Formula  Symmetry  expt.  Theory  Remark  Volume [Å^3/atom]
Sc2FeSi2  C2/m  -  MACE-MPA-0 (machine-learned potential)  -  16.1
Ba3ScAlO6  Cmcm, no. 63  -  r2SCAN meta-GGA  -  15.7
CrPO5  P4/n, no. 85  -  rVV10  -  11.4
GaAlAsSb  Pmc21, no. 26  -  DFT (PBEsol)  -  25.8
CdHgGeSe4  I-4, no. 82  -  HSE06 hybrid DFT  -  27.4
RaNaAgSiS4  C2, no. 5  -  r2SCAN meta-GGA  -  24.5
1T'-MoTe2  -  MoTe2 (P63/mmc): volume = 24.96 Å³/atom (diffraction)  HSE06+D3(BJ)  -  23.2
Cs5CuSb2  R-3m  -  DFT (PBEsol)  -  42.3
Y5AuCu4  P4/mmm, no. 123  -  MACE-MPA-0 (machine-learned potential)  -  21.8
Si4CSnGe2  Cm, no. 8  -  DFT-LDA  -  18.7
gamma-H4NBr  P4/nmm  volume = 11.70 Å³/atom (diffraction)  rev-vdW-DF2  -  11.1
CoPd4  C2/m, no. 12  -  DFT (PBEsol)  doubtful: it relaxed to a cell whose proportions differ from the given one's by over 8%  13.9
HfTiSnS6  R3  -  PET-OMat-S+D3(BJ) (machine-learned potential)  -  20.9
MgNiPd3Ag4  Imm2, no. 44  -  BEEF-vdW  -  16.6
RaAlSiH  P3m1  -  r2SCAN meta-GGA  -  22.5
YFeF6  Fm-3m, no. 225  -  r2SCAN meta-GGA  -  17.3
P2Te3  C2/m, no. 12  -  vdW-DF3-opt1  -  25.5
ε-HFeO2  -  volume = 8.19 Å³/atom (diffraction)  r2SCAN meta-GGA  -  8.4
Rb2NaIrBr6  P-3m1, no. 164  -  DFT (PBEsol)  -  32.8
Cu2CdGeSTe3  Cm, no. 8  -  DFT (PBEsol)  -  25.5
La2Ni  C2/m, no. 12  -  DFT (PBEsol)  -  25.9
Zr2Ag4Zn3  Fmmm, no. 69  -  r2SCAN meta-GGA  -  16.9
Zr2Zn3  P4/mbm, no. 127  -  r2SCAN+D3(BJ)-ATM  -  17.6
Ru3Pt2CuAl2  P4/mmm, no. 123  -  PET-OMat-S (machine-learned potential)  -  14.1